Computed values

[r2SCANh] Zn4Mg2Se4TeS (space group Cm): calculated lowest direct bandgap = 1.938 eV
[HSE06+D3] rhombohedral PbBrI (space group R3̄m), at 2 GPa: calculated lowest direct bandgap = 2.703 eV
[DD-PBE0] B4 ZnO, -2% equibiaxial strain in (101̄0): calculated lowest direct bandgap = 2.954 eV; vs expt.: unstrained ZnO (P63mc): band gap = 3.25 eV (direct)
[HSE06] Rb3K3Hg3Te2Se (space group Imm2): calculated lowest direct bandgap = 2.462 eV
[M06-SX] SiP (space group R3m), +3% uniaxial strain along [1-100], other dimensions held: calculated lowest direct bandgap = 2.397 eV; vs expt.: unstrained SiP (Cmc21): band gap = 1.71 eV
[vdW-DF3-opt2] tetragonal Ba₃Ca₂Bi₂O₂ (space group P4̄m2), in the Sr₃Ca₂Bi₂O₂ lattice: calculated lowest direct bandgap = 0.241 eV
[r²SCAN] Li2InGaSe4 (space group I-4), at 4.5 GPa: calculated lowest direct bandgap = 2.659 eV
[HISS] tetragonal Cs₂GeCl₅I (space group I4mm), +0.75% equibiaxial strain in (110): calculated lowest direct bandgap = 2.590 eV
[HSEsol] MgCdSn2P2As2 (space group P1), +1.5% uniaxial strain along [100]: calculated lowest direct bandgap = 1.211 eV, energy relative to the unstrained structure = 0.952 meV/atom, longitudinal stress in uniaxial tension (+) or compression (−) = 0.800 GPa
[r²SCAN] MgSbSe2Br (space group C2/m): calculated lowest direct bandgap = 1.986 eV
[HSEsol+SOC] monoclinic Cu₂ZnSnSe₃Te (space group Cm), -2.4% equibiaxial strain in (001) (remark: doubtful): calculated lowest direct bandgap = 0.361 eV
[evGW@r2SCAN] monoclinic Mo₄SeTe₇ (space group Cm): calculated lowest direct bandgap = 1.413 eV